monoclinic TiFeF8 [C2/m] by r2SCAN+U → enthalpy of formation -2.80 eV per atom
cubic MgCl2 [Fm-3m] by PBE → enthalpy of formation -1.57 eV per atom; vs expt.: MgCl2 (R-3m): formation enthalpy = -641.32 kJ/mol (298.15 K)
monoclinic ReMoO4Cl2 [P2_1/m] by r2SCAN+rVV10 → enthalpy of formation -1.61 eV per atom
triclinic C3HS5Cl [P1] by r2SCAN+D4 → enthalpy of formation 0.13 eV per atom
hexagonal AlAuLu [P-6m2] by r²SCAN → enthalpy of formation -0.80 eV per atom
rhombohedral NiLa3Ge5 [R32] by r²SCAN → enthalpy of formation -0.82 eV per atom
monoclinic Th2C15 [C2/m], nonmagnetic calculation by r2SCAN+rVV10 → enthalpy of formation -0.02 eV per atom
tetragonal FeNa4O5 [P4/n] by r2SCAN+U → enthalpy of formation -1.44 eV per atom
CuScSe2 [P3m1] by PBE → enthalpy of formation -1.10 eV per atom
rhombohedral CdCO3 [R32] by r²SCAN → enthalpy of formation -1.48 eV per atom; vs expt.: CdCO3 (otavite, R-3c): formation enthalpy = -750.6 kJ/mol (298 K)
tetragonal ScLiO2 [I4_1/amd] by r2SCAN+rVV10 → enthalpy of formation -3.29 eV per atom
tetragonal Al4NiFe4W [P4/nmm] by PBEsol → enthalpy of formation -0.43 eV per atom
monoclinic SnCs4F6 [Cm] by r2SCAN+rVV10 → enthalpy of formation -2.82 eV per atom
triclinic MnSbClF4 [P-1] by r2SCAN+rVV10 → enthalpy of formation -2.38 eV per atom
rhombohedral Os5Re2B4 [R3m] by PBE → enthalpy of formation -0.18 eV per atom
monoclinic SnZrO3 [C2/m] by PBE → enthalpy of formation -2.48 eV per atom
tetragonal CrB by PBE → enthalpy of formation -0.54 eV per atom; vs expt.: CrB (orthorhombic, Cmcm): formation enthalpy = -75.4 kJ/mol
monoclinic Pd2Se3S [P2_1] by r2SCAN+rVV10 → enthalpy of formation -0.31 eV per atom
orthorhombic MgYbSi [Pnma] by PBE → enthalpy of formation -0.46 eV per atom
cubic CdPd2Ti [Fm-3m] by r²SCAN → enthalpy of formation -0.49 eV per atom
rhombohedral LuLiSe2 [R-3m] by PBE → enthalpy of formation -1.66 eV per atom
monoclinic Cu2YLuTe4 [P2/m] by r2SCAN+rVV10 → enthalpy of formation -1.00 eV per atom
trigonal PtK2F6 [P-3m1] by HSE06 → enthalpy of formation -2.26 eV per atom; vs expt.: formation enthalpy = -2055 kJ/mol (at 298 K, by solution calorimetry)
monoclinic Mo5Li4F19 [C2/c] by r2SCAN+U → enthalpy of formation -2.89 eV per atom